formula & space group & case & theory & remark & result & experimental value \\
\hline
MoSi$_2$C$_3$ & I$\bar{4}$m2 & - & r²SCAN & - & mean atomic volume 11 Å^3/atom & - \\
ScZrW4 & F-43m & -0.75% biaxial strain in the (111) plane & vdW-DF3-opt2 & - & mean atomic volume 18 Å^3/atom & - \\
MoMgN$_2$ & P6$_3$/mmc & +1% axial strain in the [0001] direction & TM & - & mean atomic volume 10 Å^3/atom & unstrained MoMgN2 (P63/mmc): volume 9.68 Å³/atom (298 K, diffraction) \\
TaTe$_4$ & P4/mcc & - & optB88-vdW & - & calculated VBM–CBM gap 0.0 eV & band gap 0 eV (metallic, no gap) \\
MoV$_2$Si & P4$_2$/mmc & - & r²SCAN & - & mean atomic volume 13 Å^3/atom & - \\
epsilon-InAu$_3$ & - & (001) in-plane biaxial strain of +1.5% & HSE06 & doubtful & strain-induced change in total energy 3.790 meV/atom & - \\
In$_5$P$_2$AsSb$_2$ & I$\bar{4}$m2 & - & r²SCAN & - & mean atomic volume 30 Å^3/atom & - \\
Al$_2$GaYN$_4$ & Pmm2 & +3.6% strain along the [010] axis, no transverse cell relaxation & PBEsol & without LO-TO splitting & top zone-centre optical mode 673 1/cm & - \\
Rb2NaAgTiTe4 & C222 & - & MACE-MPA-0+D3(BJ) (machine-learned potential) & without LO-TO splitting & top zone-centre optical mode 272 1/cm & - \\
Ta2VSi6 & C222 & - & r²SCAN & - & mean atomic volume 14 Å^3/atom & - \\
Sc$_2$SrO$_4$ & Cmcm & - & PBEsol & - & calculated VBM–CBM gap 2.7 eV & - \\
HgAg$_2$Cl$_2$Br$_2$ & C2 & under +1.12% shear between [001] and [010] & PBEsol & doubtful & average ε$_∞$ 4.525; long-wavelength index of refraction (isotropic average) 2.127 & - \\